Simulation summary

cubic Cd4As2I3 (Pa-3) by vdW-DF3-opt2 => lattice constant a 13.061 Å; vs experiment: a = 12.993 Å (diffraction)
cubic YbAs (ytterbium monoarsenide) (Fm-3m) by rVV10 => lattice constant a 5.830 Å; vs experiment: a = 5.698 Å (diffraction)
rutile-type manganous fluoride by r2SCAN0 => lattice constant a 4.854 Å, lattice constant c 3.291 Å; vs experiment: a = 4.87, c = 3.28 Å (rutile)
huanzalaite (magnesium wolframate) by vdW-DF2 => lattice constant a 4.760 Å, lattice constant b 5.826 Å, lattice constant c 5.040 Å, cell angle β 90.47 degrees; vs experiment: a = 4.688 Å (single crystal, 293 K, single-crystal X-ray diffraction, on the paper's own axes)